First-principles data

Crystal & Symmetry & System & Method & Remark & Result & experiment \\
\hline
ordered MnTe0.375Se0.625 & Cm, #8 & - & rVV10 & not the ground state & net spin moment 1.41 Bohr magnetons per atom & - \\
LiNbOsSn & F-43m, #216 & - & r2SCAN & without LO-TO splitting & highest-frequency Γ mode without LO–TO splitting 410 cm⁻¹ & - \\
ordered Cd0.25Mg0.75O & Pmm2, #25 & - & r2SCAN & - & electron effective mass m* 0.33 mₑ & - \\
Mg2Nb2O7 & C2/m, #12 & - & PBEsol & - & k at 193 nm 0.807 & - \\
LaRu2Si & Cmcm & - & r2SCAN & - & formation energy -0.65 eV/atom & - \\
YScN2 & C2/m, #12 & - & PET-MAD-S 1.6 (machine-learned potential) & - & formation energy -2.05 eV/atom & - \\
RhCo2Ni & Pmm2, #25 & - & PBEsol & - & formation energy 0.04 eV/atom & - \\
WNi7 & P-6m2, #187 & +1.5% uniaxial strain along [1-100] & SOGGA11 & - & density of states N(E) averaged over approximately EF ± 0.2 eV 1.259 states/eV per atom; ΔE vs. the undeformed cell 1.849 meV per atom; stress along the uniaxial loading direction (positive for tension) 3.132 GPa & - \\
La3CuSiS7 & P63, #173 & - & HSE06 & - & volume 22.5 Å³ per atom & - \\
BiCuHf2N4 & Cmcm & - & r2SCAN & doubtful: it includes the strain energy of another functional's geometry & formation energy -0.84 eV/atom & - \\
Sc3O4Br & P4/mmm, #123 & on the lattice of Lu3O4Br & PBE0-1/3 & - & calculated bandgap energy 5.03 eV & - \\
MoAu4 & C2/m, #12 & on the lattice of CrAu4 & PBEsol & - & ⟨dNN⟩ 2.796 Å; avg. NN distance at the Mo site (12 neighbors) 2.842 Å & - \\
3R-MoSe2 & R3m, #160 & +2% uniaxial strain along [0001], other dimensions held & GFN1-xTB (tight binding) & doubtful: it relaxed to a cell whose proportions differ from the given one's by over 8% & electron effective mass m* 0.94 mₑ & MoSe2 (P63/mmc): electron mass 0.8 m_e (monolayer) \\
CrSn2 & P6222 & -1.5% biaxial strain in the (0001) plane & SevenNet-0 (machine-learned potential) & - & volume 21.8 Å³ per atom & unstrained CrSn2 (Fddd): volume 19.60 Å³/atom (diffraction) \\
Ta2TiCo9 & R3m, #160 & - & PBEsol & - & density of states N(E) averaged over approximately EF ± 0.4 eV 1.293 states/eV per atom & - \\
CsRb2ReO4 & I-42m, #121 & - & HSE06 & doubtful: it includes the strain energy of another functional's geometry & energy relative to the ordered I-4 structure -8.121 meV per atom & - \\
In4Bi & Cmce, #64 & - & r2SCAN & - & calculated bandgap energy 0.00 eV & - \\
Hf3S4Se2 & - & sheet & HSE06@PBE & - & calculated Eg (direct) 1.732 eV & - \\
A15 V3Au & - & - & r2SCAN & - & density of states N(E) averaged over approximately EF ± 0.2 eV 1.600 states/eV per atom; Voigt–Reuss–Hill shear modulus 83.00 GPa; Hill-averaged Young's modulus 219.7 GPa; elastic stiffness constant C11 390.4 GPa; elastic stiffness constant C12 116.1 GPa; elastic stiffness constant C44 58.58 GPa & - \\
Pb2LaTaO6 & R-3, #148 & - & SOGGA & doubtful & orientationally averaged effective hole mass (harmonic average) 0.705 mₑ & - \\
BaGa2Se2Te2 & Cccm & - & PBEsol & - & vt (polycrystal) 1.726 km/s; Debye temperature from elastic wave velocities 181.1 K & - \\
MgPd5Ga2 & I4/mmm, #139 & on the lattice of MgPd5Cd2 & PET-MAD-S 1.6 (machine-learned potential) & - & elastic stiffness constant C44 48.48 GPa; VRH Poisson's ratio 0.317; polycrystalline longitudinal elastic wave velocity vl 3.852 km/s; vt (polycrystal) 1.994 km/s; Debye temperature from elastic wave velocities 263.1 K & - \\
V2NiAl2B2 & Cmmm, #65 & -1% biaxial strain in the (001) plane & PBEsol+DMFT & - & maximum dynamically screened moment of a d shell in the paramagnetic state 0.248 μB; largest instantaneous d-shell magnetic moment 1.819 μB; ratio of the quasiparticle effective mass to the band mass 1.258 & - \\
Sr2Cr2O5 & Pmmm, #47 & spins ferromagnetic & LDA & - & volume 11.8 Å³ per atom & - \\